Simulation summary

PET-OMAD-S (machine-learned potential) gives WSiC2 in P63mc (at 5 GPa) an average volume per atom of 11.3 A^3/atom.
PBE+D3(BJ) gives wurtzite ZnTe in P6$_{3}$mc an average volume per atom of 28.5 A^3/atom. In experiments on it, the volume is 27.59 Å³/atom (diffraction).
SevenNet-l3i5 (machine-learned potential) predicts that Hf2ZrC3 in Cmmm has an average volume per atom of 12.8 A^3/atom.
PBEsol predicts that half-Heusler ScPtSb has an average volume per atom of 20.9 A^3/atom.
PBE predicts that baddeleyite-type NbNO (-3% uniaxial strain parallel to [001]) has an average volume per atom of 10.6 A^3/atom. In experiments on unstrained NbNO (P21/c), the volume is 10.65 Å³/atom (diffraction).
PET-OMat-S (machine-learned potential) gives orthorhombic SrPbNd$_{4}$O$_{8}$ in Amm2 ((010) biaxial strain, ε = +1.5%) an average volume per atom of 17.5 A^3/atom.
rev-vdW-DF2 predicts that trigonal MnBN$_{2}$ in P-3m1 (pressurized to 8 GPa) has an average volume per atom of 8.7 A^3/atom.
PET-OMat-S+D3(BJ) (machine-learned potential) predicts that rhombohedral ordered In$_{0.75}$Al$_{0.25}$P$_{0.25}$As$_{0.75}$ in R3m ((0001) biaxial strain, ε = -0.75%) has an average volume per atom of 26.0 A^3/atom.
SevenNet-0 (machine-learned potential) gives tetragonal BaPbHf$_{2}$O$_{6}$ in P4/mmm (pressurized to 10 GPa) an average volume per atom of 13.8 A^3/atom.
PET-OMAD-S (machine-learned potential) predicts that GaAlSb2 in P-4m2 has an average volume per atom of 28.8 A^3/atom.
PBEsol gives Sc2Cd3SnO8 in Cm (+1% uniaxial strain along [001]) an average volume per atom of 13.9 A^3/atom.
MACE-MPA-0 (machine-learned potential) gives tetragonal ordered CdS$_{0.5}$Se$_{0.5}$ in P4/mmm (-1.6% uniaxial strain parallel to [001]) an average volume per atom of 22.2 A^3/atom.
PBE gives orthorhombic ordered CdSe$_{0.5}$Te$_{0.5}$ in Pmc2$_{1}$ an average volume per atom of 33.1 A^3/atom.
SevenNet-0 (machine-learned potential) predicts that rhombohedral TiTaW$_{2}$Mo$_{4}$ in R-3m has an average volume per atom of 16.2 A^3/atom.
PBEsol predicts that tetragonal Zn$_{3}$P$_{2}$ ((100) biaxial strain, ε = +1.5%) has an average volume per atom of 18.3 A^3/atom. In experiments on unstrained Zn3P2 (P42/nmc), the volume is 18.59 Å³/atom (diffraction).
PBE predicts that orthorhombic MgCoAu in Amm2 (pressurized to 5 GPa) has an average volume per atom of 15.1 A^3/atom.
WC gives cubic V$_{2}$MoRu in Fm-3m an average volume per atom of 13.6 A^3/atom.
SevenNet-0 (machine-learned potential) predicts that Hg2BiI in P3m1 has an average volume per atom of 35.7 A^3/atom.
r2SCAN gives tetragonal NaNb$_{4}$O$_{5}$F in P4/mmm ((001) biaxial strain, ε = -1%) an average volume per atom of 12.7 A^3/atom.
PBEsol predicts that rhombohedral ordered ZnS$_{0.5}$Te$_{0.5}$ in R3m ((0001) biaxial strain, ε = +1.6%) has an average volume per atom of 24.0 A^3/atom.
PBEsol predicts that TiSi2GeO8 in P-1 (at 4 GPa) has an average volume per atom of 8.7 A^3/atom.
PBEsol predicts that ZrTi2CrC4 in C2/m (+0.5% biaxial strain in the (001) plane) has an average volume per atom of 10.3 A^3/atom.
PET-OMat-S (machine-learned potential) predicts that Cd2OTe in P3m1 (at 1 GPa) has an average volume per atom of 24.9 A^3/atom.
LDA predicts that trigonal In$_{2}$AlN$_{3}$ in P-3m1 (pressurized to 8 GPa) has an average volume per atom of 10.6 A^3/atom.
CHGNet 0.3.0 (machine-learned potential) gives monoclinic Cu$_{3}$In$_{2}$AlO$_{6}$ in C2/m an average volume per atom of 12.8 A^3/atom.
MACE-MPA-0 (machine-learned potential) predicts that monoclinic TiMoS$_{3}$ in P2$_{1}$/m ((001) biaxial strain, ε = -0.75%) has an average volume per atom of 16.8 A^3/atom.
PET-OMat-S (machine-learned potential) gives triclinic Mg$_{2}$Zn$_{2}$Si$_{4}$P$_{3}$N$_{5}$ in P1 (+2% uniaxial strain parallel to [100]) an average volume per atom of 14.0 A^3/atom.
vdW-DF-C09 gives marcasite-type CrSb$_{2}$ (remark: not the ground state) an average volume per atom of 21.9 A^3/atom. In experiments on it, the volume is 22.59 Å³/atom (diffraction).
MACE-MPA-0 (machine-learned potential) gives hexagonal RbFeCl3 in P63/mmc (-1% biaxial strain in the (0001) plane) an average volume per atom of 26.0 A^3/atom.
PET-OMAD-S (machine-learned potential) predicts that orthorhombic Al$_{2}$GaPAs$_{2}$ in Immm (pressurized to 2 GPa) has an average volume per atom of 17.2 A^3/atom.
PBEsol predicts that monoclinic Ru$_{3}$RhCo$_{2}$Al$_{6}$ in Cm ((001) biaxial strain, ε = -1.2%) has an average volume per atom of 12.4 A^3/atom.
PET-OMAD-S (machine-learned potential) gives La2RuAlO6 in P4/mmm (at 16 GPa) an average volume per atom of 10.7 A^3/atom.